Calculated properties

- dolomite-type SrB$_{2}$SnO$_{6}$ (space group R$\bar{3}$): LDA calculated min. direct gap 4.150 eV
- BN (space group Fmm2), at 4 GPa: GW (G0W0@PBE) calculated min. direct gap 6.100 eV [measured: BN (hexagonal (h-BN), P63/mmc): smallest direct gap = 6.45 eV (film, doped, 300 K, photocurrent excitation spectroscopy)]
- stishovite (SiO2) (space group P42/mnm), at 16 GPa: GW (G0W0@PBE) calculated min. direct gap 8.854 eV [measured: SiO2 (P42/mnm) at ambient pressure: optical gap = 8.75 eV (single crystal, 290 K, optical absorption threshold)]
- orthorhombic FeSe$_{2}$, +2.4% biaxial strain in the (100) plane, other dimensions held: GW (G0W0@PBE) calculated min. direct gap 0.711 eV
- AlAs, at 3 GPa: HSE06@PBE calculated min. direct gap 3.112 eV [measured: AlAs (F-43m) at ambient pressure: smallest direct gap = 3.0 eV (298 K)]
- inverse perovskite LiBaF$_{3}$, +3% uniaxial strain along [001]: GW (G0W0@PBE) calculated min. direct gap 9.659 eV [measured: unstrained LiBaF3 (Pm-3m): optical gap = 10.08 eV (single crystal, VUV absorption edge)]
- PbFCl-type LaSF, -1.5% biaxial strain in the (001) plane: PBE0@PBE calculated min. direct gap 3.027 eV [measured: unstrained LaSF (tetragonal, PbFCl type, P4/nmm): optical gap = 3.0 eV (diffuse reflectance)]
- ZnO (space group F$\bar{4}$3m), +0.75% biaxial strain in the (001) plane: GW (G0W0@PBE) calculated min. direct gap 1.771 eV [measured: unstrained ZnO (zinc blende, F-43m): band gap = 3.27 eV]
- 2H-SiC (space group P6$_{3}$mc), +1.6% biaxial strain in the (0001) plane: GFN1-xTB (tight binding) calculated min. direct gap 4.285 eV [measured: unstrained SiC (cubic, F-43m): smallest direct gap = 6.0 eV (300 K)]
- InGaN$_{2}$ (space group R3m), +1% uniaxial strain along [0001]: GW (G0W0@PBE) calculated min. direct gap 0.765 eV [measured: In0.5Ga0.5N (alloy, wurtzite, P63mc): band gap = 1.75 eV (film, 295 K, optical absorption)]
- GaP, +1.2% biaxial strain in the (001) plane: GW (G0W0@PBE) calculated min. direct gap 2.572 eV [measured: unstrained GaP (F-43m): smallest direct gap = 2.74 eV (approximate)]
- InGa2P2As (space group P3m1): PBE calculated min. direct gap 0.378 eV
- O3-NaRhO$_{2}$: PBE calculated min. direct gap 1.332 eV [measured: band gap = 1.8 eV (298 K, UV-vis diffuse reflectance)]
- β-HgS (space group F-43m), on the lattice of CdS: PBE0 calculated min. direct gap 1.195 eV [measured: HgS (F-43m): optical gap = 0.54 eV (film, absorption edge from transmission and reflection)]
- tetragonal CaC$_{2}$, +1.5% uniaxial strain along [110]: HSE06 calculated min. direct gap 3.657 eV
- zinc-blende ZnS, +3% biaxial strain in the (001) plane, other dimensions held: LDA calculated min. direct gap 1.792 eV [measured: unstrained ZnS (sphalerite, F-43m): band gap = 3.6 eV]
- LiNbO$_{2}$ (space group P6$_{3}$/mmc): optB86b-vdW calculated min. direct gap 1.660 eV
- ScAlN2 (space group P4/nmm), +2.4% biaxial strain in the (001) plane, other dimensions held: HSE03 calculated min. direct gap 1.125 eV
- cubic BaF$_{2}$ (space group Fm$\bar{3}$m), at 8 GPa: HSE06@PBE calculated min. direct gap 9.594 eV [measured: BaF2 (fluorite, Fm-3m) at ambient pressure: smallest direct gap = 11.0 eV (single crystal, Γ15-Γ1 interband transition, above exciton peak, reflection spectra)]
- Sc$_{2}$GaN$_{3}$ (space group P$\bar{3}$m1): PBEsol calculated min. direct gap 1.963 eV
- AlBN$_{2}$ (space group P3m1): HSEsol calculated min. direct gap 6.465 eV
- LaOCl (space group P4/nmm), at 4.5 GPa: GW (G0W0@PBEsol) calculated min. direct gap 6.241 eV
- cubic AlP, -4.5% biaxial strain in the (001) plane, other dimensions held: GW (G0W0@PBE) calculated min. direct gap 4.471 eV [measured: unstrained AlP (F-43m): smallest direct gap = 3.6 eV (298 K)]
- hafnon (HfSiO$_{4}$), at 3 GPa: HSE06@PBE calculated min. direct gap 7.913 eV